Computed values

| Formula | Space group | System | Method | Remark | Result | lab value |
|---|---|---|---|---|---|---|
| CaLa₂Pd₂ | #127 | - | hybrid DFT (HSE06) | - | D(E) averaged from about 0.2 eV below to about 0.2 eV above EF 0.723 states/eV per atom | - |
| Sc5Zn4Al | P4/mmm | (101) surface, 13.0 Å film | hybrid DFT (HSE06) | - | D(E) averaged from about 0.2 eV below to about 0.2 eV above EF 0.593 states/eV per atom | - |
| PdNiZnIn | #216 | - | DFT (LDA) | - | D(E) averaged from about 0.2 eV below to about 0.2 eV above EF 0.472 states/eV per atom; mean Fermi speed 7.403 10⁵ m/s | - |
| SrCa₃Zn₂(110) surface | #99 | 5.3 Å slab | DFT-PBEsol | doubtful | D(E) averaged from about 0.2 eV below to about 0.2 eV above EF 1.109 states/eV per atom | - |
| Ti₄Al₃(0001) surface | #176 | 9.0 Å slab | hybrid DFT (HSE06) | - | D(E) averaged from about 0.2 eV below to about 0.2 eV above EF 0.578 states/eV per atom | - |
| CaIr2GaSi | P4/nmm | (100) surface, 4.1 Å film | hybrid DFT (HSE06) | doubtful | D(E) averaged from about 0.2 eV below to about 0.2 eV above EF 0.419 states/eV per atom | - |
| LaN₂ | #225 | - | DFT (LDA) | - | D(E) averaged from about 0.2 eV below to about 0.2 eV above EF 1.416 states/eV per atom; mean Fermi speed 2.995 10⁵ m/s | - |
| BaSr₃Zn₂(110) surface | #12 | 8.6 Å slab | HSEsol | - | D(E) averaged from about 0.2 eV below to about 0.2 eV above EF 0.940 states/eV per atom | - |
| LaPtBN | P4/nmm | (100) surface, 9.5 Å film | DFT (LDA) | doubtful | D(E) averaged from about 0.2 eV below to about 0.2 eV above EF 0.431 states/eV per atom | - |
| CaMn₄Ge₆(100) surface | #121 | 9.5 Å slab | DFT (r2SCAN) | - | D(E) averaged from about 0.2 eV below to about 0.2 eV above EF 0.616 states/eV per atom; spin polarisation in the vicinity of the Fermi level -22.63 %; largest atomic spin magnetic moment 3.825 Bohr magnetons | - |
| TiCo₂Al | - | (100) surface slab, about 9 Å thick, orientation given in the ordered crystal's axes, with nickel in place of the outermost aluminum | vdW-DF-C09 | doubtful: the cells may be in different spin or electronic states, so their differences needn't come from the stated change | D(E) averaged from about 0.2 eV below to about 0.2 eV above EF 0.946 states/eV per atom | - |
| CaPtSn | P-62m | (10-10) surface, 6.4 Å film | HSE12s | - | D(E) averaged from about 0.2 eV below to about 0.2 eV above EF 0.365 states/eV per atom | - |
| Hf₂Rh₂In(100) surface | #127 | 11.3 Å slab | DFT-PBEsol | doubtful | D(E) averaged from about 0.2 eV below to about 0.2 eV above EF 0.499 states/eV per atom | - |
| ScTiCo₂ | - | (110) surface slab, roughly 8 Å in thickness, outermost Sc sites occupied by Lu | DFT (r2SCAN) | - | D(E) averaged from about 0.2 eV below to about 0.2 eV above EF 0.681 states/eV per atom | - |
| Pt4Ni | I4/m | (110) surface, 4.3 Å film | hybrid DFT (HSE06) | - | D(E) averaged from about 0.2 eV below to about 0.2 eV above EF 0.501 states/eV per atom; spin polarisation in the vicinity of the Fermi level -30.25 %; largest atomic spin magnetic moment 1.519 Bohr magnetons | - |
| TaMo(100) surface | #129 | 9.6 Å slab | HSE12s | doubtful | D(E) averaged from about 0.2 eV below to about 0.2 eV above EF 0.762 states/eV per atom | - |
| Au₄In₂Sb(101̄1) surface | #166 | 9.3 Å slab | DFT (r2SCAN) | doubtful: the cells may differ in a second way, such as a distortion that only some of them made, so their differences needn't come from the stated change | D(E) averaged from about 0.2 eV below to about 0.2 eV above EF 0.364 states/eV per atom | - |
| TiIr2Ga | I4/mmm | (100) surface, 6.1 Å film | DFT (r2SCAN) | - | D(E) averaged from about 0.2 eV below to about 0.2 eV above EF 0.837 states/eV per atom | - |
| Sr5Si4 | C2/m | (010) surface, 4.8 Å film | DFT (r2SCAN) | - | D(E) averaged from about 0.2 eV below to about 0.2 eV above EF 0.575 states/eV per atom | - |
| LaRuGe3 | I4mm | (100) surface, 4.4 Å film | hybrid DFT (HSE06) | - | D(E) averaged from about 0.2 eV below to about 0.2 eV above EF 0.390 states/eV per atom | - |
| NbNiSn | F-43m | (110) surface, 8.4 Å film | optB86b-vdW | doubtful | D(E) averaged from about 0.2 eV below to about 0.2 eV above EF 0.587 states/eV per atom | - |
| Ti2WSi2 | P4/mbm | - | HISS+SOC | - | D(E) averaged from about 0.2 eV below to about 0.2 eV above EF 0.181 states/eV per atom | - |
| IrNi₃CuAl₅(110) surface | #99 | 8.2 Å slab | hybrid DFT (HSE06) | - | D(E) averaged from about 0.2 eV below to about 0.2 eV above EF 0.349 states/eV per atom | - |
| YNiSiN | - | (100) film, about 7 Å thick (on the ordered crystal's own axes), with Cu for the outermost Ni | DFT-PBEsol | - | D(E) averaged from about 0.2 eV below to about 0.2 eV above EF 0.476 states/eV per atom; spin polarisation in the vicinity of the Fermi level -0.17 %; largest atomic spin magnetic moment 0.038 Bohr magnetons | - |
| LaY₂RhPd₂Sn₃(010) surface | #38 | 12.9 Å slab | DFT-PBEsol | - | D(E) averaged from about 0.2 eV below to about 0.2 eV above EF 0.541 states/eV per atom | - |
| NaCl-type ThN(001) surface | - | 10.2 Å slab | DFT-PBEsol | - | D(E) averaged from about 0.2 eV below to about 0.2 eV above EF 0.574 states/eV per atom | - |
| LaCo₂P₂ | #129 | - | SOGGA | - | D(E) averaged from about 0.2 eV below to about 0.2 eV above EF 0.588 states/eV per atom; spin polarisation in the vicinity of the Fermi level 3.37 %; largest atomic spin magnetic moment 0.672 Bohr magnetons | LaCo2P2 (tetragonal ThCr2Si2-type, I4/mmm): ordered moment 0.44 μB (for Co, neutron powder diffraction) |
| Mg3Ir2CuIn3 | P-62m | - | HSEsol | doubtful | D(E) averaged from about 0.2 eV below to about 0.2 eV above EF 0.367 states/eV per atom | - |
| ZrMo₂Se₄Te₂ | #8 | two-dimensional (2D) nanosheet, layer number N = 1 | rVV10 | - | D(E) averaged from about 0.2 eV below to about 0.2 eV above EF 0.519 states/eV per atom | - |
| V₄NiGa | #65 | - | WC | - | D(E) averaged from about 0.2 eV below to about 0.2 eV above EF 0.731 states/eV per atom | - |
| LuAg4 | I4/m | (100) surface, 9.9 Å film | DFT (r2SCAN) | - | D(E) averaged from about 0.2 eV below to about 0.2 eV above EF 0.445 states/eV per atom | - |
| NbFeGe(100) surface | #62 | 12.5 Å slab | DFT (r2SCAN) | - | D(E) averaged from about 0.2 eV below to about 0.2 eV above EF 0.796 states/eV per atom | - |